| formula | space group | functional | remark | result | expt. |
|---|---|---|---|---|---|
| HoSc4Mg5 | P4/mmm | r²SCAN | 4f moments left out; the magnetic order is undecided | maximum on-site magnetic moment 0.28 Bohr magnetons; magnetization 0.01 T; Fermi-level spin polarization magnitude 5 %; magnetic energy difference ΔE = E_other − EFM (lowest-energy other order) -2 meV per magnetic atom | - |
| TiMn2Ga5 | I4/mmm | r²SCAN | - | maximum on-site magnetic moment 3.19 Bohr magnetons; magnetization 0.59 T; Fermi-level spin polarization magnitude 24 %; magnetic energy difference ΔE = E_other − EFM (lowest-energy other order) 14 meV per magnetic atom | - |
| Nb2Mn3Al | P63/mmc | r²SCAN | - | maximum on-site magnetic moment 2.83 Bohr magnetons; magnetization 0.00 T; Fermi-level spin polarization magnitude 0.00 %; magnetic energy difference ΔE = E_other − EFM (lowest-energy other order) -185 meV per magnetic atom | - |
| CoIn4 | P4/mmm | r2SCAN+rVV10 | - | maximum on-site magnetic moment 0.84 Bohr magnetons; magnetization 0.00 T; Fermi-level spin polarization magnitude 0.00 %; magnetic energy difference ΔE = E_other − EFM (lowest-energy other order) -19 meV per magnetic atom | - |
| NiCu3 | Cmmm | r²SCAN | the magnetic order is undecided | maximum on-site magnetic moment 0.40 Bohr magnetons; magnetization 0.09 T; Fermi-level spin polarization magnitude 21 %; magnetic energy difference ΔE = E_other − EFM (lowest-energy other order) 0.0 meV per magnetic atom | - |
| La5Si3O13 | P63/m | r2SCAN0 | - | maximum on-site magnetic moment 0.15 Bohr magnetons; magnetization 0.00 T; magnetic energy difference ΔE = E_other − EFM (lowest-energy other order) -2 meV per magnetic atom | - |
| Li3Mn3Ti2O10 | P-1 | r2SCAN+U | - | maximum on-site magnetic moment 3.36 Bohr magnetons; magnetization 0.00 T; magnetic energy difference ΔE = E_other − EFM (lowest-energy other order) -13 meV per magnetic atom | - |
| MgZnNiTi3O9 | P3 | r2SCAN+U | the magnetic order is undecided | maximum on-site magnetic moment 1.69 Bohr magnetons; magnetization 0.00 T; magnetic energy difference ΔE = E_other − EFM (lowest-energy other order) 0.0 meV per magnetic atom | - |
| Heusler Co2MnSb | - | r²SCAN | - | maximum on-site magnetic moment 3.60 Bohr magnetons; magnetization 1.31 T; Fermi-level spin polarization magnitude 100 %; magnetic energy difference ΔE = E_other − EFM (lowest-energy other order) 210 meV per magnetic atom | - |
| VReO4 | Cmmm | r²SCAN | - | maximum on-site magnetic moment 1.10 Bohr magnetons; magnetization 0.00 T; Fermi-level spin polarization magnitude 0.00 %; magnetic energy difference ΔE = E_other − EFM (lowest-energy other order) -38 meV per magnetic atom | - |
| HfMn3Pd12 | P4/mmm | r²SCAN | the magnetic order is undecided | maximum on-site magnetic moment 4.21 Bohr magnetons; magnetization 0.00 T; Fermi-level spin polarization magnitude 0.00 %; magnetic energy difference ΔE = E_other − EFM (lowest-energy other order) -3 meV per magnetic atom | - |
| Y2Zr2N3 | R-3m | r²SCAN | the magnetic order is undecided | maximum on-site magnetic moment 0.04 Bohr magnetons; magnetization 0.03 T; Fermi-level spin polarization magnitude 32 % | - |
| Zr2MnFe3 | R-3m | r²SCAN | - | maximum on-site magnetic moment 2.88 Bohr magnetons; magnetization 0.91 T; Fermi-level spin polarization magnitude 14 %; magnetic energy difference ΔE = E_other − EFM (lowest-energy other order) 88 meV per magnetic atom | - |
| Ba3Mn2RuO9 | R3m | r2SCAN+U | - | maximum on-site magnetic moment 2.57 Bohr magnetons; magnetization 0.00 T | - |
| GaMoO4 | I41md | r2SCANh | - | maximum on-site magnetic moment 0.50 Bohr magnetons; magnetization 0.00 T; magnetic energy difference ΔE = E_other − EFM (lowest-energy other order) -16 meV per magnetic atom | - |
| FeHfCl6 | P-31c | r2SCAN+U+rVV10 | the magnetic order is undecided | maximum on-site magnetic moment 3.61 Bohr magnetons; magnetization 0.00 T; magnetic energy difference ΔE = E_other − EFM (lowest-energy other order) 0.0 meV per magnetic atom | - |
| Eu2Ni2SiC | Immm | r²SCAN | - | maximum on-site magnetic moment 6.63 Bohr magnetons; magnetization 0.00 T; Fermi-level spin polarization magnitude 0.00 %; magnetic energy difference ΔE = E_other − EFM (lowest-energy other order) -6 meV per magnetic atom | - |
| ScCrOSe2 | Pnma | r²SCAN | - | maximum on-site magnetic moment 2.57 Bohr magnetons; magnetization 0.40 T; magnetic energy difference ΔE = E_other − EFM (lowest-energy other order) 1 meV per magnetic atom | - |
| CaLaCrVO6 | Pc | r2SCAN+U | - | maximum on-site magnetic moment 2.32 Bohr magnetons; magnetization 0.00 T | - |
| V2P3O10 | P21/m | r2SCANh | - | maximum on-site magnetic moment 1.85 Bohr magnetons; magnetization 0.00 T; magnetic energy difference ΔE = E_other − EFM (lowest-energy other order) -5 meV per magnetic atom | - |
| Sr4Ir2O9 | P-3m1 | r²SCAN | the magnetic order is undecided | maximum on-site magnetic moment 0.81 Bohr magnetons; magnetization 0.22 T; Fermi-level spin polarization magnitude 100 %; magnetic energy difference ΔE = E_other − EFM (lowest-energy other order) 2 meV per magnetic atom | - |
| GdCu6O8Cl | Fm-3m | r²SCAN | the magnetic order is undecided | maximum on-site magnetic moment 6.84 Bohr magnetons; magnetization 0.30 T; Fermi-level spin polarization magnitude 92 %; magnetic energy difference ΔE = E_other − EFM (lowest-energy other order) -9 meV per magnetic atom | - |
| Mn3Sn2 | Pnma | r²SCAN | the magnetic order is undecided | maximum on-site magnetic moment 3.72 Bohr magnetons; magnetization 1.34 T; Fermi-level spin polarization magnitude 51 %; magnetic energy difference ΔE = E_other − EFM (lowest-energy other order) 2 meV per magnetic atom | ordered moment 3 μB (powder, for Mn, neutron diffraction at low temperature) |
| VFe3Si2 | C2/m | r²SCAN | - | maximum on-site magnetic moment 0.96 Bohr magnetons; magnetization 0.00 T; Fermi-level spin polarization magnitude 0.00 % | - |
| L12 FePd3 | - | r²SCAN | - | maximum on-site magnetic moment 3.57 Bohr magnetons; magnetization 0.90 T; Fermi-level spin polarization magnitude 48 %; magnetic energy difference ΔE = E_other − EFM (lowest-energy other order) 87 meV per magnetic atom | ordered moment 2.7 μB (Cu3Au type, for Fe), saturation moment per atom 1.06 μB (Cu3Au type, 300 K) |
| Sc2CrC3 | Pbam | r²SCAN | - | maximum on-site magnetic moment 1.04 Bohr magnetons; magnetization 0.19 T; Fermi-level spin polarization magnitude 15 %; magnetic energy difference ΔE = E_other − EFM (lowest-energy other order) 5 meV per magnetic atom | - |
| Cr8Ru | R-3 | r²SCAN | - | maximum on-site magnetic moment 2.46 Bohr magnetons; magnetization 0.00 T; Fermi-level spin polarization magnitude 0.00 %; magnetic energy difference ΔE = E_other − EFM (lowest-energy other order) -272 meV per magnetic atom | - |
| ZrTiF6 | Fm-3m | r2SCAN+U | - | maximum on-site magnetic moment 1.38 Bohr magnetons; magnetization 0.00 T; magnetic energy difference ΔE = E_other − EFM (lowest-energy other order) -3 meV per magnetic atom | - |
| Cu6ScO8 | Fm-3m | r2SCAN+U | the magnetic order is undecided | maximum on-site magnetic moment 0.63 Bohr magnetons; magnetization 0.06 T; magnetic energy difference ΔE = E_other − EFM (lowest-energy other order) -31 meV per magnetic atom | - |
| Fe2Mo3O12 | Pbcn | r2SCAN+U | - | maximum on-site magnetic moment 4.03 Bohr magnetons; magnetization 0.00 T; magnetic energy difference ΔE = E_other − EFM (lowest-energy other order) -7 meV per magnetic atom | Fe2Mo3O12 (P21/c): ordered moment 4.34 μB (for Fe, neutron diffraction) |
| Sr6In2N | Fm-3m | r²SCAN | - | maximum on-site magnetic moment 0.31 Bohr magnetons; magnetization 0.09 T; Fermi-level spin polarization magnitude 31 % | - |
| Li2EuGeS4 | I-42m | r²SCAN | the magnetic order is undecided | maximum on-site magnetic moment 6.87 Bohr magnetons; magnetization 0.00 T; magnetic energy difference ΔE = E_other − EFM (lowest-energy other order) 0.0 meV per magnetic atom | - |